At the DFT (PBEsol) level, tetragonal SrRhPdP2 (100) (#119) (6.2 Å thin film) shows a WF of 3.76 eV.

At the SOGGA level, orthorhombic La5IrGa2 (010) (#55) (18.1 Å thin film) shows a WF of 2.70 eV.

At the vdW-DF3-opt1 level, a film, in (100) orientation, of GaSb (around 14 angstroms thick, outermost antimony swapped out for arsenic) (remark: doubtful) shows a WF of 4.48 eV.

At the hybrid DFT (HSE06) level, orthorhombic Sc6ZnAl5 (010) (#65) (14.2 Å thin film) shows a WF of 3.73 eV.

According to hybrid DFT (HSE06), a film, in (110) orientation, of Ca2Pd3 (around 9 angstroms thick, outermost calcium swapped out for lanthanum) (remark: doubtful: this k-mesh is coarse for a metal) has a WF of 3.23 eV.

According to WC, a (110) film of Ta2AuAl (about 8 Å thick) has a WF of 4.60 eV.

According to N12, the (110) surface of Ca3Zn2Ga (P4/mmm) (5.1 Å film) has a WF of 2.57 eV.

According to DFT (LDA), the (100) surface of Zr2Co2Sn (Cmmm) (7.7 Å film) has a WF of 3.69 eV.

According to hybrid DFT (HSE06), tetragonal LaPtBN (100) (#129) (3.8 Å thin film) has a WF of 2.80 eV.

At the BLYP level, orthorhombic WCr (001) (#74) (17.0 Å thin film) shows a WF of 4.08 eV.

According to vdW-DF2, orthorhombic Pt2PdB (110) (#63) (9.7 Å thin film) has a WF of 5.44 eV.

According to HSEsol, tetragonal Ba3Mg4La (110) (#123) (8.8 Å thin film) has a WF of 2.68 eV.

At the HISS level, hexagonal CoPt2 (10-10) (#189) (12.6 Å thin film) (remark: doubtful) shows a WF of 5.05 eV.

At the DFT (PBEsol) level, tetragonal Ti2MoGa2 (101) (#127) (12.1 Å thin film) shows a WF of 4.01 eV.

According to DFT (LDA), the (110) surface of TiTaWAl (P4mm) (4.6 Å film) has a WF of 5.00 eV.

According to v2-sregTM, a film, in (110) orientation, of ScPt2In (around 7 angstroms thick, outermost indium swapped out for cadmium) (remark: doubtful) has a WF of 4.52 eV.

According to DFT (LDA), orthorhombic Ca4AuAgN2 (010) (#38) (5.3 Å thin film) has a WF of 2.49 eV.

According to MS0, rhombohedral SrAuAg2 (11-20) (#160) (7.0 Å thin film) (remark: doubtful) has a WF of 3.71 eV.

At the DFT (r2SCAN) level, monoclinic LuWO4 (010) (#13) (5.5 Å thin film) shows a WF of 3.55 eV.

According to DFT (r2SCAN), a film, in (001) orientation, of Ca4Sn2N (thickness: approx. 7 Å, indexing: ordered cell) has a WF of 3.27 eV.

As measured, the (001) surface of TaC (Fm-3m) has a work function of 4.3 eV ((001) face, experiment quoted from Aizawa). According to DFT (PBEsol), rock-salt TaC (001) (#225) (4.4 Å thin film) has a WF of 3.33 eV.

At the DFT (r2SCAN) level, the (10-10) surface of La3Sb2S (P-3m1) (11.5 Å film) shows a WF of 3.02 eV.

At the MGGAC level, tetragonal CaGa2Al2 (100) (#129) (8.6 Å thin film) shows a WF of 4.03 eV.

At the DFT (PBEsol) level, hexagonal TiCrAs (10-10) (#189) (17.0 Å thin film) shows a WF of 4.21 eV.